First-principles data

According to HSE06, Li₂TiWO₆ in Pnn2 has a calculated E_g^dir of 3.66 eV and a calculated E_g (with SOC) of 3.65 eV.

At the HSE06 level, K₅V₃F₂₀ in C2/m shows a calculated E_g^dir of 3.21 eV.

According to r2SCAN+rVV10, KScCl₄ in Cmcm has a calculated E_g^dir of 3.42 eV.

According to HSE06+D3, InAlS3 in Cc has a calculated E_g^dir of 3.56 eV, a volumetric mass density of 3.57 g/cm3 and an energy above the convex hull of competing phases of 23 meV/atom.

According to rev-vdW-DF2, Rb₂Cu₂GeS₄ in C222 has a calculated E_g^dir of 1.21 eV.

At the HSE06 level, α-Si₃N₄ shows a calculated E_g^dir of 6.21 eV, a volumetric mass density of 3.19 g/cm3 and an energy above the convex hull of competing phases of -509 meV/atom. Experimentally, it has an optical gap of 5.6 eV (powder, diffuse reflectance edge) and a density of 3.2 g/cm³ (α, ceramic, hot pressed).

According to HSE06, K₂CuNbSe₄ in Fddd has a calculated E_g^dir of 2.68 eV.

At the HSE06+D3 level, LiZn4AsSe3 in P63mc shows a calculated E_g^dir of 2.04 eV, a volumetric mass density of 5.25 g/cm3 and an energy above the convex hull of competing phases of 63 meV/atom.